Q: What does r2SCAN give for HfZrBSi in P4/mmm (remark: without LO-TO splitting)?
A: The highest zone-center phonon frequency is 442 cm-1.

Q: What does PBEsol give for GaSb (+2% biaxial strain in the (001) plane) (remark: without LO-TO splitting)?
A: The highest zone-center phonon frequency is 215 cm-1.
When GaSb (F-43m) is measured, the highest zone-centre phonon is 226 cm⁻¹ (by Raman scattering, on a bulk sample).

Task: estimate the PBEsol result for CuAu-I GaAlAs2 (remark: without LO-TO splitting).
Answer: highest zone-center phonon frequency 367 cm-1

Q: What does PET-OMat-S (machine-learned potential) give for HfZrNb2N4 in Cmmm (remark: without LO-TO splitting)?
A: The highest zone-center phonon frequency is 525 cm-1.

Q: What does PET-OMAD-S (machine-learned potential) give for YCo2Si2 in I4/mmm, no. 139 (remark: without LO-TO splitting)?
A: The highest zone-center phonon frequency is 415 cm-1.

Q: What does r2SCAN give for C15 ZrV2 in Fd-3m (remark: without LO-TO splitting)?
A: The highest zone-center phonon frequency is 221 cm-1.

Q: What does PET-OMAD-S (machine-learned potential) give for CsCl-type CaPd in Pm-3m, no. 221 (remark: without LO-TO splitting)?
A: The highest zone-center phonon frequency is 163 cm-1.

Task: estimate the PBEsol result for AlB2-type ScB2 in P6/mmm (remark: without LO-TO splitting).
Answer: highest zone-center phonon frequency 779 cm-1

Q: What does PET-OMat-S (machine-learned potential) give for PtGeO2 in R-3m, no. 166 (remark: without LO-TO splitting)?
A: The highest zone-center phonon frequency is 478 cm-1.

Q: What does PET-OMAD-S (machine-learned potential) give for chalcopyrite CuGaTe2 (remark: without LO-TO splitting)?
A: The highest zone-center phonon frequency is 202 cm-1.

Task: estimate the rev-vdW-DF2 result for BN in Fmm2, no. 42 (remark: without LO-TO splitting).
Answer: highest zone-center phonon frequency 1347 cm-1
In the lab, BN (hexagonal, P63/mmc) shows a highest zone-centre phonon of 1370 cm⁻¹ (Lorentz oscillator parameters from literature infrared data).

Task: estimate the PBEsol result for Heusler ZrCu2Al in Fm-3m (remark: without LO-TO splitting).
Answer: highest zone-center phonon frequency 264 cm-1